{"compound": "SrCaSi", "space_group": "F-43m", "method": "r²SCAN", "volume [Å³/atom]": 33.8, "observed": "SrCaSi (Pnma): volume = 30.63 Å³/atom (diffraction)"}
{"compound": "CeZr2GeO8", "space_group": "I-42m", "method": "r²SCAN", "volume [Å³/atom]": 11.8}
{"compound": "TiPt2Zn3", "space_group": "C2/m", "method": "r²SCAN", "volume [Å³/atom]": 14.5}
{"compound": "La₂Ga₂Al", "space_group": "C2/m", "method": "r²SCAN", "volume [Å³/atom]": 25.2}
{"compound": "C₁₁H₁₂N₆O₃", "space_group": "Cc", "method": "r²SCAN+rVV10", "volume [Å³/atom]": 9.1}
{"compound": "nepheline (KNa₃Al₄Si₄O₁₆)", "method": "r²SCAN", "volume [Å³/atom]": 12.9, "observed": "volume = 13.02 Å³/atom (diffraction)"}
{"compound": "Ba₉Sr₂Ca", "space_group": "P4/mmm", "method": "r²SCAN", "volume [Å³/atom]": 63.4}
{"compound": "NiRhSe4", "space_group": "P2/m", "method": "r²SCAN+rVV10", "volume [Å³/atom]": 18.7}
{"compound": "ZrWMo", "space_group": "Imma", "method": "r²SCAN", "volume [Å³/atom]": 18.4}
{"compound": "TlIn2SnBr5", "space_group": "Cmc21", "method": "r²SCAN+rVV10", "volume [Å³/atom]": 36.2}
{"compound": "NaAgPb₂Br₆", "space_group": "R3", "method": "r²SCAN+rVV10", "volume [Å³/atom]": 31.8}
{"compound": "Ag₅In", "space_group": "Cmmm", "method": "r²SCAN", "volume [Å³/atom]": 18.0}